DFT results

We ran DFT-r2SCAN on MgGaAlSeS2Te in P1 and found that its volume per atom is 25.6 Å^3/atom. We ran DFT-PBEsol on LaRu in Pm-3m and found that its volume per atom is 21.4 Å^3/atom. We ran DFT-HSE06 on Mg4Sc4ZnCu in Cmmm and found that its volume per atom is 21.2 Å^3/atom. When BaInAlTe4 in P4/nbm is calculated with DFT-r2SCAN, the volume per atom is 38.2 Å^3/atom. We ran PET-OMAD-S (machine-learned potential) on ZnCdHgAsI3 in Pm and found that its volume per atom is 35.0 Å^3/atom. When SrGa4Se7 in C2/c is calculated with vdW-DF2, the volume per atom is 31.2 Å^3/atom. When Rb2Na2HfTe4 in C222 is calculated with r2SCAN+D3(BJ), the volume per atom is 40.8 Å^3/atom. We ran vdW-DF-cx on alpha-germanium selenide ((001) in-plane biaxial strain of -1.5%) and found that its volume per atom is 23.3 Å^3/atom. In experiments on unstrained GeSe (Pnma), the volume is 22.57 Å³/atom (diffraction). When TaRhP in P-62m is calculated with revTPSS, the volume per atom is 14.0 Å^3/atom. When Sc3HF2Br3I3 in Cm is calculated with vdW-DF2, the volume per atom is 24.8 Å^3/atom. We ran DFT-r2SCAN on NbRu2Mo5 in I4/mmm and found that its volume per atom is 15.4 Å^3/atom. We ran PET-MAD-S 1.6 (machine-learned potential) on Rb4AuCl3 in Pm-3m and found that its volume per atom is 37.5 Å^3/atom. We ran DFT-r2SCAN on Li3TaSe2Te2 in Cmm2 (+0.75% uniaxial strain parallel to [010]) and found that its volume per atom is 33.6 Å^3/atom. We ran DFT-PBEsol on YKSTe in R3m and found that its volume per atom is 29.7 Å^3/atom. We ran BEEF-vdW on Ti3Sn in Pm-3m (-1.6% biaxial strain in the (001) plane) and found that its volume per atom is 18.0 Å^3/atom. We ran DFT-PBEsol on Ti5Mo in Cmmm and found that its volume per atom is 16.3 Å^3/atom.